Ba3SrO4 [Cmmm]
functional: DFT (r2SCAN)
atomic volume: 20 Å³ per atom

AuCuIn2Te4 [I-42m]
functional: PET-OMAD-S+D3(BJ) (machine-learned potential)
lowest q = 0 optical phonon frequency ν_opt (minus sign if imaginary): 19.49 cm⁻¹

Zn4S2SeTe [Cm]
functional: DFT (r2SCAN)
static dielectric constant ε0: 9

CuO [P3m1]
functional: DFT (r2SCAN)
remark: doubtful: a missing or small moment may come from starting with too little spin, or none; without LO-TO splitting
highest-frequency Γ mode without LO–TO splitting: 504 cm⁻¹
experiment: CuO (monoclinic tenorite, C2/c): highest zone-centre phonon = 633.5 cm⁻¹ (powder, in situ Raman)

MgAgF4 [P2_1/c]
functional: DFT-PBEsol
E_f: -2.3 eV atom⁻¹

Ti2Te [P6_3/mmc]
functional: hybrid DFT (HSE06)
remark: without LO-TO splitting
highest-frequency Γ mode without LO–TO splitting: 337 cm⁻¹

Ga2S2Se [Cc], -1% biaxial strain in the (001) plane
functional: hybrid DFT (HSE06)
atomic volume: 23 Å³ per atom

WZrC2 [R-3m]
functional: hybrid DFT (HSE06)
atomic volume: 11 Å³ per atom

Ag5Cu [P4/mmm]
functional: DFT-PBEsol
E_f: 0.0 eV atom⁻¹

Rh4IrAl5 [P4/mmm]
functional: rev-vdW-DF2
remark: doubtful: it includes the strain energy of another functional's geometry
E_f: -1.0 eV atom⁻¹

SrPdF6 [Fm-3m]
functional: HLE17
remark: doubtful
conduction-band effective mass: 2.15 m_0

Cs2TiSe3 [Cmcm]
functional: RS-DDH
calculated Eg: 2.3 eV